| Compound | Symmetry | Case | Functional | Remark | Result | experimental value |
|---|---|---|---|---|---|---|
| cesium potassium tin fluoride (CsKSnF₆) | P312 | - | DFT (r2SCAN) | - | formation enthalpy -2.97 eV/atom | - |
| IrSn2 | Fm-3m | - | PET-MAD-S 1.6 (machine-learned potential) | - | longitudinal acoustic velocity (polycrystalline average) 3.751 km/s; aggregate shear-wave velocity VS 1.758 km/s; Debye temperature from elastic wave velocities 211.6 K | - |
| TeAsI | Pm | 67% unlike-species pairs, Pm ordering | HSE06+D3 | - | energy relative to the P21/m ordering 159.1 meV/atom | - |
| ordered Zr₀.₅Ti₀.₅Si₀.₇₅Ge₀.₂₅Te | Cc | - | hybrid DFT (HSE06) | doubtful: it includes the strain energy of another functional's geometry | formation enthalpy -0.77 eV/atom | - |
| rubidium copper nickel chloride (Rb₂CuNiCl₆) | P3̄m1 | - | DFT (r2SCAN) | - | max. atomic spin moment ms 1.577 Bohr magnetons | - |
| Cd₂PbSSe₂ | Cm | - | DFT (PBEsol) | - | lowest optical phonon frequency at Γ (imaginary shown as negative) 23.04 cm⁻¹; mean electronic dielectric constant ε∞ 7.331; direction-averaged n(0) 2.708 | - |
| rubidium copper cobalt telluride (RbCuCoTe₂) | I4̄m2 | - | DFT (r2SCAN) | - | crystal density 5.527 g/cm³; average nearest-neighbour interatomic distance 2.867 Å; lattice parameter a 4.272 Å; c-axis length 15.25 Å; mean Co-site bond distance (CN = 8) 2.831 Å | - |
| Zr-Ni-Zn compound Zr₅NiZn₄ | P4/mmm | (001) in-plane biaxial strain of +1.6% | DFT (r2SCAN) | - | strain perpendicular to the (001) plane -2.051 % | - |
| ordered Hf₃Co₂Si₁.₅Ge₁.₅ | Amm2 | - | hybrid DFT (HSE06) | - | density of electronic states g(E) within roughly 0.4 eV on either side of the Fermi level 0.503 states/eV per atom | - |
| Ge₄Si₃C | R3m | - | GFN1-xTB (tight binding) | - | density of electronic states g(E) within roughly 0.2 eV on either side of the Fermi level 0.107 states/eV per atom | - |
| NbTe4 | P4/mcc | - | DFT (PBEsol) | - | atomic volume 28.3 Å^3/atom | volume = 28.88 Å³/atom (diffraction) |
| MnAlB | C2/m | - | AM05 | doubtful: it includes the strain energy of another functional's geometry | formation enthalpy -0.34 eV/atom | - |